Calculated properties

crystal, symmetry, functional, remark, bulk over shear modulus, longitudinal sound speed [km/s], transverse sound speed [km/s], mean sound speed [km/s], Debye temperature [K], minimum lattice thermal conductivity [W/(m K)], expt.
FeCo2NiN, P4/mmm, r2SCAN meta-GGA, "metallic, and in good metals electrons carry most of the heat", 2.03, 6.70, 3.65, 4.07, 557, 1.6, -
BaLa5Bi6, C2/m, r2SCAN+rVV10, "metallic, and in good metals electrons carry most of the heat", 2.18, 3.16, 1.69, 1.88, 168, 0.32, -
Y6ZnSe2S3, C2/m, r2SCAN meta-GGA, "metallic, and in good metals electrons carry most of the heat", 1.60, 5.33, 3.12, 3.46, 363, 0.80, -
NbMn4Fe, F-43m, r2SCAN meta-GGA, "metallic, and in good metals electrons carry most of the heat", 1.44, 5.72, 3.44, 3.80, 478, 1.3, -
famatinite-type Cu3SbSe4, -, r2SCAN meta-GGA, -, 2.76, 4.10, 2.03, 2.28, 240, 0.57, "longitudinal speed of sound 3.976 km/s (polycrystal, 96.6% dense, 295 K, sound velocity measurement), transverse speed of sound 2.01 km/s (at room temperature, on a polycrystal of 96.6% density), mean speed of sound 2.256 km/s (polycrystal, 96.6% dense, 295 K, from measured longitudinal and transverse sound velocities), Debye temperature 238 K (polycrystal, 96.6% dense, from elastic constants, from sound velocities measured at room temperature)"
winstanleyite (TiTe3O8), -, r2SCAN meta-GGA, -, 0.84, 4.25, 2.89, 3.15, 388, 0.96, -
BaPtAl9, P63/mmc, r2SCAN meta-GGA, "metallic, and in good metals electrons carry most of the heat", 1.82, 5.45, 3.07, 3.42, 380, 0.90, -
Ba2CaIn2As4, C2/m, r2SCAN+rVV10, -, 1.77, 3.77, 2.14, 2.38, 231, 0.48, -
LiBa2AlS4, P21/m, r2SCAN+rVV10, -, 1.95, 4.68, 2.58, 2.88, 295, 0.65, -
K(NH3)2NH2, C2221, r2SCAN+rVV10, -, 1.74, 4.68, 2.67, 2.97, 427, 1.3, -
La4AsSeS2, P2/m, r2SCAN+rVV10, "metallic, and in good metals electrons carry most of the heat", 1.83, 4.82, 2.71, 3.01, 299, 0.63, -
V3CrAl2, Cmmm, r2SCAN meta-GGA, "metallic, and in good metals electrons carry most of the heat", 1.38, 6.47, 3.92, 4.34, 532, 1.4, -